Computed values

Compound	Symmetry	Case	Method	Remark	Result	experiment
AgCl2Li	Pmn21	-	DFT-PBE	-	crystallographic density Dx 3.204 g/cm³; average nearest-neighbor distance 2.434 Å; a 4.069 Å; length of lattice vector b 7.193 Å; c-axis length 6.576 Å; average first-shell bond length around the Cl site 2.409 Å	-
Ge2N2O	Cmc21	-	DFT-r2SCAN	-	volume per atom 14 Å^3/atom	volume 13.68 Å³/atom (diffraction)
B5GaN3Sb3	C2	at 1.5 GPa	PBE+D3(BJ)	-	electron band mass 0.50 m_0	-
InN3ScY	I4mm	+2% biaxial strain in the (100) plane	DFT-PBEsol	doubtful	electron band mass 0.28 m_0	-
Co2NiRuSi8	Pmm2	-	DFT-PBE	-	volume per atom 14 Å^3/atom	-
Ba2CaO6W	I4/m	-	DFT-PBEsol	-	electron band mass 0.81 m_0	-
BGaN2	P-62m	at 0.5 GPa	GLLB-SC	doubtful	directionally averaged hole effective mass (harmonic mean) 1.329 m_0	-
CdZn3S4	P3m1	+2.25% shear strain between [0001] and [11-20]	revPBE+D3(BJ)	-	directionally averaged hole effective mass (harmonic mean) 0.507 m_0	-
Co4GaMn2Pb	R-3m	-	DFT (LDA)	-	electronic DOS in a window of about ±0.2 eV centered on the Fermi energy 0.521 states/eV per atom; spin polarisation in the vicinity of the Fermi level 47.49 %; largest on-site spin moment 3.198 Bohr magnetons	-
CsIn4Se3	P4/mmm	-	DFT-PBEsol	doubtful: it includes the strain energy of another functional's geometry	formation energy -0.3 eV atom⁻¹	-
2H-CSi	P63mc	+1.5% biaxial strain in the (0001) plane	DFT-PBEsol	-	lowest Γ-point phonon frequency excluding acoustic modes (imaginary reported as negative) 252.9 1/cm	-
AgIn	Cmmm	-	DFT-PBE	-	volume per atom 22 Å^3/atom	-